Simulation summary

With HSE06, we obtain for TlCuZrSe3 (space group Cmcm) (temperature: 300) a lattice thermal conductivity in its best direction at 300 K by the Boltzmann equation in HSE06 of 1.33 W/(m K), a mean lattice thermal conductivity with one isotope of each element at 300 K by the Boltzmann equation in HSE06 of 0.92 W/(m K), a share of the heat-carrying phonons' scattering that is by four-phonon collisions at 300 K by the Boltzmann equation in HSE06 of 19.4 %, a free path beyond which half of the heat is carried at 300 K by the Boltzmann equation in HSE06 of 2.6 nm, a lattice thermal conductivity along a at 300 K by the Boltzmann equation in HSE06 of 1.33 W/(m K) and a lattice thermal conductivity along b at 300 K by the Boltzmann equation in HSE06 of 0.29 W/(m K). When it is measured, the thermal conductivity is 0.88 W/(m K) (295 K).
Calculations on Cu1 Na4 O3 (space group Cc) with Slack's formula on r2SCAN+U's elastic constants yield a lattice thermal conductivity at 300 K by Slack's formula of 0.854 W/(m K).
With r2SCAN, we obtain for Bi1 Nb1 Ti2 (space group P4_2/mmc) a volume of 18.9 Å³ per atom.
With HSE06+D3, we obtain for Pb4 S4 Sn1 Te1 (space group R3m) a calculated band gap of 0.50 eV.
With r2SCAN, we obtain for the (10-10) face of wurtzite GaAs (space group P6_3mc) an ionization potential of 5.09 eV. As measured, GaAs (F-43m) has an ionisation energy of 5.4 eV (clean surface prepared in UHV, approximate).
With r2SCAN, we obtain for Ni6 Si4 Tm1 (space group P-6m2) a resistivity at 300 K of a square wire 8 nm wide in r2SCAN, with any correction for spin-orbit coupling of 26.3 μΩ cm, a Drude lifetime of the electrons at 300 K in r2SCAN, with any correction for spin-orbit coupling of 16.2 fs, a phonon-limited resistivity at 77 K by Ziman's formula in r2SCAN, with any correction for spin-orbit coupling of 3.01 μΩ cm, a plasma energy in r2SCAN, with any correction for spin-orbit coupling of 3.47 eV, a rise of the phonon-limited resistivity with temperature at 300 K in r2SCAN, with any correction for spin-orbit coupling of 0.389 % per K and a ratio of the highest to the lowest resistivity by direction in r2SCAN, with any correction for spin-orbit coupling of 1.76.
With TASK, we obtain for Nb2Te4O13 (space group Pc) a calculated excess of the least direct gap over the band gap in TASK of 0.01 eV.
Calculations on Cu1 P2 Se1 (space group Pbca) with r2SCAN yield a net magnetic moment of 0.00 μB per atom.
With r2SCAN, we obtain for Hf3 Ir1 (space group I-42m) a root-mean-square Fermi velocity of 1.60 10⁵ m/s, a plasma frequency along a of 1.56 eV, a plasma frequency along b of 1.56 eV and a plasma frequency along c of 2.18 eV.
Calculations on Al2 In1 N3 (space group Cmc2_1) with r2SCAN yield a density-of-states mass of the electrons of 0.28 mₑ, a density-of-states mass of the holes of 2.12 mₑ, an electrons' least distance to the next band, among the states near their edge of 2.28 eV, an electron mass in the lightest direction of 0.28 mₑ, an electron mass in the heaviest direction of 0.29 mₑ and a distance from the electrons' edge to the other spin's of 0.00 eV.
With HSE06, we obtain for chalcopyrite LiAlTe2 a calculated least direct gap of 3.08 eV.
With Boltzmann equation in r2SCAN+U, we obtain for Cu3 O14 V4 Zn1 (space group P1) a share of the lattice thermal conductivity that is tunnelling between modes at 300 K by the Boltzmann equation in r2SCAN+U of 42.50 % and a mean width of the phonons, as a share of their frequency, in r2SCAN+U at 300 K of 5.7 %.